tetragonal Hf2MoC2N [#107]; DFT (PBEsol); single-crystal elastic constant C33 583.0 GPa; single-crystal elastic constant C44 139.1 GPa; Poisson's ratio (Voigt–Reuss–Hill average) 0.239; longitudinal sound speed in the polycrystalline material 6.657 km/s; v_t (polycrystal) 3.899 km/s; Debye temperature from elastic constants 574.7 K
tetragonal scandium indium nitride (ScInN2) [#129], SL with (m, n) = (2, 2); DFT (PBEsol); E_form -0.9 eV per atom
zinc-blende BP [#216], ε_biax = +1.2% in the (001) plane; DFT (PBEsol); electron effective mass m* 0.31 m_0; vs measured: unstrained BP (zincblende, F-43m): electron mass = 0.67 m_e (300 K)
fcc Ir [Fm-3m], +2.25% shear strain between [001] and [110]; MEAM (force field); E_strain 6.028 meV per atom; shear stress τ 6.065 GPa
tetragonal titanium niobium carbide (TiNbC2) [#141]; DFT (PBE); DOS within ~0.2 eV of E_F 0.287 states/eV per atom
CsCl-type RhIn; DFT (r2SCAN); E_form -0.5 eV per atom
cubic intermetallic Li2RhAl [#216], fixed Li2AgAl cell; DFT (PBEsol); DOS within ~0.2 eV of E_F 0.371 states/eV per atom; average Fermi velocity 7.096 10⁵ m/s
cubic SrCl2; DFT (PBEsol); single-crystal elastic constant C44 10.17 GPa; Poisson's ratio (Voigt–Reuss–Hill average) 0.327; longitudinal sound speed in the polycrystalline material 4.274 km/s; v_t (polycrystal) 2.169 km/s; Debye temperature from elastic constants 239.5 K; vs measured: C44 = 9.72 GPa, Poisson's ratio = 0.292, longitudinal speed of sound = 4.284 km/s (fluorite, 298 K, isotropic Hill average from single-crystal constants, Brillouin scattering elastic constants), transverse speed of sound = 2.173 km/s (fluorite, 298 K, isotropic Hill average from single-crystal constants, Brillouin scattering elastic constants), Debye temperature = 224 K (fluorite, calorimetric, from low-temperature specific heat)
cubic zinc oxide (ZnO) [#216]; WC; cell volume per atom 12 Å^3/atom; vs measured: ZnO (P63mc): volume = 11.90 Å³/atom (298 K, diffraction)
zinc-blende HfC [F-43m]; DFT (LDA) (remark: doubtful: the gap is so narrow that the bands may be inverted); electron effective mass m* 0.62 m_0
cubic indium aluminum antimonide (In3AlSb4) [#215]; DFT (PBEsol); E_form -0.1 eV per atom
wurtzite CdS; PET-OMAD-S (machine-learned potential); Voigt–Reuss–Hill shear modulus 16.61 GPa; Hill-averaged Young's modulus 45.62 GPa; single-crystal elastic constant C11 83.31 GPa; single-crystal elastic constant C12 52.23 GPa; single-crystal elastic constant C13 44.03 GPa; single-crystal elastic constant C33 94.25 GPa; vs measured: shear modulus = 15 GPa (hexagonal, 293 K, polycrystal average from single-crystal data), Young's modulus = 41 GPa (polycrystal, 298 K), C11 = 86.5 GPa (greenockite, single crystal, 298 K), C12 = 53.2 GPa, C13 = 48 GPa (greenockite, single crystal), C33 = 93.8 GPa (hexagonal, class 6mm)
wurtzite AlN [#186], ε_biax = +2% in the (0001) plane; DFT (PBE); calculated E_g 3.7 eV; vs measured: unstrained AlN (P63mc): band gap = 6.28 eV
trigonal TaMoCN [#156]; DFT (r2SCAN); phonon-induced electrical resistivity parallel to the basal plane at 300 K 32.57 μΩ cm; phonon-limited electrical resistivity ρ_c at 300 K 36.32 μΩ cm; dimensionless electron–phonon coupling λ_el-ph 0.365; mean free path of electrons at 300 K 7.782 nm
L12 PdCu3; DFT (PBEsol); lattice parameter a 3.654 angstrom; ρ 10.11 g/cm3; mean nearest-neighbor separation 2.584 angstrom; shortest bond length from Cu to its first coordination sphere 2.584 angstrom; maximum distance from Cu to its first-shell neighbors 2.584 angstrom; vs measured: a = 3.7 Å (L1_2 (AuCu3 type), composition approximate)
hexagonal SiC [#187], ε_biax = -0.5% in the (0001) plane; rev-vdW-DF2; frequency of the lowest Γ-point optical mode (negative values denote imaginary frequencies) 66.25 cm^-1